Computed values

Q: What does r2SCAN+rVV10 give for CdAg2SiTe2Se2 (Fmm2)?
A: The ∂Eg/∂p is 44.1 meV/GPa, the theoretical V(dE_g/dV) is -2.28 eV, the theoretical rate of change of the minimum vertical gap with the natural logarithm of volume is -2.19 eV and the bulk modulus under hydrostatic loading is 51.6 GPa.

Q: What does DFT (r2SCAN) give for ZrSc2MnS6 (R3)?
A: The hole eff. mass (ab plane) is 4.2 m_0 and the hole effective mass along c is 2.0 m_0.

Task: estimate the r2SCAN+rVV10 result for CrCsP2Se3S4 (C2).
Answer: me* (DOS) 7.3 m_0, effective conduction band density of states (300 K) 4.9e+20 per cm³, energy separation to the next conduction band of the same spin 0.00 eV, effective mass of holes 2.0 m_0, density-of-states mass md* for holes 3.8 m_0 and effective density of states for holes at T = 300 K 1.8e+20 per cm³

Task: estimate the r2SCAN+U result for K2InMoF6 (Pmmn).
Answer: magnetization 0.17 T

Q: What does DFT (r2SCAN) give for Sc4MgS5 (I4/m)?
A: The C11 is 203 GPa, the C12 is 57.7 GPa, the C13 is 38.9 GPa, the C33 is 226 GPa, the C44 is 43.5 GPa and the C66 is 57.7 GPa.

Q: What does DFT (r2SCAN) give for In2AuSc (I4/mmm)?
A: The average QTAIM atomic volume of Sc is 12.1 Å3, the average QTAIM atomic volume of Au is 24.2 Å3 and the average QTAIM atomic volume of In is 23.9 Å3.

Task: estimate the r2SCAN+rVV10 result for BiCa2Cs2As (P4mm).
Answer: atomic volume 40 Å3/atom

Task: estimate the DFT (r2SCAN) result for Ni5TiGe (P4/mmm).
Answer: volume-normalized absorption cross section of a small nanosphere in water (400–700 nm) 11 μm²/μm³ and volume-normalized absorption cross section of a small nanosphere in water (700–1350 nm) 2.1 μm²/μm³

Q: What does r2SCAN+U give for V2CrRbO7 (P2/c)?
A: The Cr atomic magnetic moment μ(Cr) is 2.38 Bohr magnetons and the V atomic magnetic moment μ(V) is 0.07 Bohr magnetons.

Task: estimate the r2SCAN+U result for Bi3MoO7 (C2).
Answer: formation energy -1.6 eV per atom

Q: What does DFT (r2SCAN) give for orthorhombic perovskite sodium tantalate (Pnma)?
A: The electron effective mass along [010] is 0.42 m_0, the electron mass parallel to the a-axis is 0.65 m_0 and the electron effective mass along [001] is 0.68 m_0.

Q: What does r2SCAN+U give for Ca2Mn2Si4O11(OH)4·2H2O (C2)?
A: The effective density of states for holes at T = 300 K is 7.4e+19 per cm³, the separation of the two highest valence bands in the VBM spin channel is 0.49 eV and the energy separation between the spin-up and spin-down valence-band maxima is 1.42 eV.

As measured, BaMnO3 (P63cm) has an ordered moment of 1.31 μB (for Mn, at 1.7 K, by neutron diffraction, on a powder).
Task: estimate the hybrid DFT (HSE06) result for 4H-barium manganite.
Answer: maximum absolute site-projected moment within Mn spheres 2.60 Bohr magnetons

Task: estimate the DFT (r2SCAN) result for Ca3Pt2As3 (Cmcm).
Answer: CIELAB lightness L* 71, CIELAB a* -1, CIELAB yellow-blue coordinate b* 1 and C* 2

Q: What does DFT (r2SCAN) give for Sc2CoPtC (P4/mmm)?
A: The unscreened plasma energy of the conduction electrons is 4.45 eV, the lowest principal unscreened plasma frequency is 3.34 eV, the lowest-energy plasmon is 10.88 eV, the localized surface plasmon resonance quality factor −ε1/ε2 at 633 nm is 0.07, the opaque-surface solar absorptance α_sol is 45 % and the VLT (10 nm film) is 29 %.

Q: What does r2SCAN+rVV10 give for Cs2TeI (Cmcm)?
A: The atomic volume is 46 Å3/atom.

Q: What does DFT (r2SCAN) give for Ir3SrGe7 (R-3c)?
A: The Sr 4d partial density of states at the Fermi level per eV per Sr atom is 0.22, the Ir 5d partial density of states at the Fermi level per eV per Ir atom is 0.25, the Ge 4s partial density of states at the Fermi level per eV per Ge atom is 0.037 and the Ge 4p partial density of states at the Fermi level per eV per Ge atom is 0.24.

Task: estimate the r2SCAN+U result for VZnBi2O6 (Cm).
Answer: average spin moment ms per V site including the moments it induces 1 Bohr magnetons

Task: estimate the DFT (r2SCAN) result for SnIrV (F-43m).
Answer: energy above hull (E_hull) 40 meV atom⁻¹, cohesion energy 5.42 eV per atom, ρ_calc 10.85 g/cc and formation energy E_f calculated with spin–orbit coupling (SOC) -0.392 eV per atom

Task: estimate the hybrid DFT (HSE06) result for C12H13NO5 (P-1).
Answer: theoretical minimum vertical gap between the valence and conduction bands 3.72 eV and theoretical SOC-corrected band gap 3.58 eV

Task: estimate the DFT (r2SCAN) result for RhCe2N3 (Immm).
Answer: atomic volume 14 Å3/atom

Q: What does DFT (r2SCAN) give for Zr3MnSe6 (R-3)?
A: The atomic volume is 23 Å3/atom.

Q: What does DFT (r2SCAN) give for Pd5RuSc6 (Cmmm)?
A: The Im ε_inter at ħω = 3 eV is 6.6 and the Im ε_inter at ħω = 5 eV is 13.

Task: estimate the DFT (r2SCAN) result for BaMgZnAl2 (Imm2).
Answer: Im ε_inter at ħω = 3 eV 15 and Im ε_inter at ħω = 5 eV 3.6